First-principles data

Within DFT-PBEsol, wurtzite zinc selenide ((0001) plane strained biaxially by -1.5%) (remark: without LO-TO splitting) is found to have an ω<sub>max</sub>(Γ) of 219 1/cm. As measured, unstrained ZnSe (zinc blende, F-43m) has a highest zone-centre phonon of 205 cm⁻¹ (powder, 300 K, Raman scattering). Within DFT-PBE, MgCdZn2S4 (P3m1) (+1.5% uniaxial strain along [11-20]) is found to have a calculated minimum direct band gap of 1.552 eV. the tungsten molybdenum nitride W<sub>2</sub>MoN<sub>3</sub> (P-6m2, hexagonal) ((0001) plane strained biaxially by -1%) was studied in DFT-PBEsol, where its lattice constant a equals 2.816 Å, its c equals 8.646 Å, its calculated density equals 14.14 g/cc, its average nearest-neighbour interatomic distance equals 2.151 Å, its minimum first-shell distance around W equals 2.129 Å and its longest center-to-vertex distance in the W coordination polyhedron equals 2.173 Å. Tl<sub>3</sub>ClBr<sub>2</sub> (P-6m2, hexagonal) ((0001) plane strained biaxially by +2.4%) was studied in DFT-PBEsol, where its direction-averaged hole mass m<sub>h</sub> (harmonic mean) equals 0.439 m_0. Within r2SCAN+rVV10, gold dioxide (AuO<sub>2</sub>) (Cmcm, orthorhombic) is found to have a DOS near E<sub>F</sub> (about ±0.2 eV) of 0.749 states/eV per atom. the strontium tantalum tin oxide Sr<sub>2</sub>TaSnO<sub>6</sub> (P4/mmm, tetragonal) was studied in SevenNet-0 (machine-learned potential), where its C<sub>44</sub> equals 51.59 GPa. Within HSE06@PBE, the indium tantalum chloride InTaCl<sub>8</sub> (P2, monoclinic) is found to have a calculated minimum direct band gap of 4.200 eV. the yttrium aluminum oxide YAl<sub>3</sub>O<sub>6</sub> (R3, rhombohedral) (-3.6% strain along [0001], no Poisson relaxation) was studied in HSE06@PBE, where its calculated minimum direct band gap equals 6.935 eV. Within HSEsol, Al3P2Sb (P3m1) is found to have a calculated band gap E<sub>g</sub> of 0.78 eV. VTaSe4 (P-6m2) (spins ferromagnetic) was studied in PBE+D3(BJ), where its net magnetization equals 0.17 μB per atom. the Ir-Pt compound IrPt<sub>7</sub> (Cmmm, orthorhombic) ((001) plane strained biaxially by -1%) was studied in DFT-PBEsol, where its longest center-to-vertex distance in the Pt coordination polyhedron equals 2.786 Å and its strain perpendicular to the (001) plane equals 1.287 %. Within PBE+D3(BJ), BeZnSeTe (Pmm2, orthorhombic) ((100) plane strained biaxially by +3.6%) (remark: doubtful) is found to have an ε<sub>∞</sub> (isotropic average) of 6.883.